Within r2SCAN fit to orders, Cr₂ScMn₃O₉ (P6₃cm) (transition: Curie) is found to have a Weiss constant from a fit to ordered spin states of -585 K.

Cu₂YGeSi (I4mm) was studied in r²SCAN, where its net spin moment equals 0.0 μB/atom.

Dion–Jacobson Ta₂NdCsO₇ (P4/mmm) was studied in r²SCAN, where its cell volume per atom equals 16 A^3/atom.

PtK₂As₂ (Cmmm) was studied in optB86b-vdW, where its net spin moment equals 0.0 μB/atom.

Within a learned potential, BiLa₂H₃ (P3̄m1) is found to have an energy difference E(lowest other structure found) − E(crystal) with both relaxed by an ML potential instead of DFT of -30 meV per atom.

Al₃Zn₅Mn₈ (Pm3̄m) was studied in r²SCAN, where its formation enthalpy equals -0.2 eV/atom.

Measurements on FeCl3 (molysite, R-3) find a density of 2.9 g/cm³ (measured specific gravity). Within r2SCAN+U, FeCl₃ (ferric chloride) (Fddd) is found to have a mass density of 2.79 g/cm³ and an E_hull (compound itself excluded from the hull) of -77 meV per atom.

ordered Mg₀.₈Cd₀.₂S (I4/mmm) was studied in HSEsol, where its cell volume per atom equals 18 A^3/atom.

Mn₂Be₃O₅ (Cmc2₁) was studied in r2SCAN+U+rVV10, where its cell volume per atom equals 9 A^3/atom.

Tl₂P₂S₆ (Immm) was studied in r2SCAN+rVV10, where its bulk modulus K equals 21 GPa.

Within r²SCAN, Co₂Y₂H₉ (C2/m) is found to have a net spin moment of 0.0 μB/atom.

Within PBE, Mo₂CrO₆ (P4₂/mnm) is found to have an E_hull (compound itself excluded from the hull) of 19 meV per atom.

BiPt₂K₂ (Immm) was studied in r²SCAN, where its mass density equals 8.13 g/cm³, its E_coh per atom equals 3.34 eV/atom and its total density of states (TDOS) at EF equals 0.64 per eV per atom.

PdMnF₄ (Pmn2₁) was studied in r2SCAN+U, where its formation enthalpy equals -2.2 eV/atom.

Within r2SCAN with spin-orbit coupling, Bi₂PdCs₂ (Cmcm) (temperature: 300, doping: 20) is found to have an n-type conductivity mass at 300 K and a doping level of 10²⁰ cm⁻³ of 1.08 m_0, a peak thermoelectric power factor (PF) for electrons at 300 K with a constant relaxation time of 10 fs of 22.7 μW/(cm K²), an n-type PF_max (best axis, 300 K, τ = 10 fs) of 55.4 μW/(cm K²), a hole m*_cond at p = 10²⁰ cm⁻³ and 300 K of 1.79 m_0, a maximum p-type power factor at 300 K (τ = 10 fs) of 13.5 μW/(cm K²) and a maximum p-type power factor along the best axis at 300 K (τ = 10 fs) of 24.8 μW/(cm K²).

Within r2SCAN+rVV10, Cu(IO3)2 (P21/m) (remark: the magnetic order is undecided) is found to have a net spin moment of 0.1 μB/atom.

BaB2O4 (P21/c) was studied in G₀W₀@r2SCAN, where its calculated minimum direct gap minus fundamental gap from G0W0, excluding exciton binding equals 0.06 eV.

Experiment gives InCsI4 (P21/c) a volume of 47.41 Å³/atom (diffraction). InCsI₄ (I4₁/a) was studied in HSEsol, where its cell volume per atom equals 50 A^3/atom.

hexagonal potassium hexafluoromanganate(IV) was studied in r²SCAN, where its net spin moment equals 0.3 μB/atom.

Within r2SCAN+U, CoPrCaO₄ (I4mm) (remark: 4f moments left out) is found to have a net spin moment of 0.0 μB/atom.

CaSr₂Br₆ (Pnnm) was studied in r2SCAN+rVV10, where its net spin moment equals 0.0 μB/atom.

GaAl2P3 (P-4m2) was studied in r2SCANh, where its calculated Eg equals 2.3 eV.

Ga₄NiLa₅ (P1̄) was studied in r²SCAN, where its maximum atomic magnetic moment μ_max equals 0.08 μ_B, its net magnetization equals 0.03 T, its magnitude of the spin polarization at the Fermi level equals 17 % and its energy by which FM order is favored over the best competing order equals 3 meV per magnetic atom.

Ni₉As (P1̄) was studied in PBE, where its net spin moment equals 0.4 μB/atom.

As measured, CaZnOS (P63mc) has a density of 3.66 g/cm³ (hexagonal, calculated from lattice parameters). CaZnOS (P63mc) was studied in r2SCAN+rVV10, where its mass density equals 3.74 g/cm³, its E_hull (compound itself excluded from the hull) equals 9 meV per atom and its E_coh per atom equals 4.57 eV/atom.

Within PBE, Cd₂BaSb₂ (P3̄m1) is found to have a mass density of 6.04 g/cm³, an E_hull (compound itself excluded from the hull) of -52 meV per atom, an E_coh per atom of 2.32 eV/atom and a total density of states (TDOS) at EF of 0.033 per eV per atom.

Within r2SCAN+rVV10, AgRbSe (P6₃/mmc) is found to have a formation enthalpy of -0.8 eV/atom.

In experiments on CuO (C2/c), the cohesive energy is 744.8 kJ/mol (298.15 K, atomisation enthalpy at 298 K). In experiments on CuO (monoclinic, C2/c), the density is 6.4 g/cm³ (298 K). Within r2SCAN+rVV10, CuO (P42/mmc) is found to have a mass density of 6.20 g/cm³ and an E_coh per atom of 4.28 eV/atom.

Within r²SCAN, BaAgPb (P63/mmc) is found to have an elastic shear modulus of 15 GPa and a Young's modulus E of 40 GPa.

In the lab, FeO2H (α (goethite), Pnma) shows an ordered moment of 4 μB (for Fe). In the lab, FeO2H (α, goethite, Pnma) shows a saturation magnetisation of 0.0025 T (298 K, approximate, weak ferromagnetism of antiferromagnet). Within r²SCAN, FeO2H (R-3m) is found to have a maximum atomic magnetic moment μ_max of 3.92 μ_B, a net magnetization of 0.00 T and an energy by which FM order is favored over the best competing order of -51.9 meV per magnetic atom.

NiMn₂Na₃P₃ (P4/nmm) was studied in r²SCAN, where its cell volume per atom equals 18 A^3/atom.

PdMnF₆ (R3̄) was studied in PBE, where its net spin moment equals 0.0 μB/atom.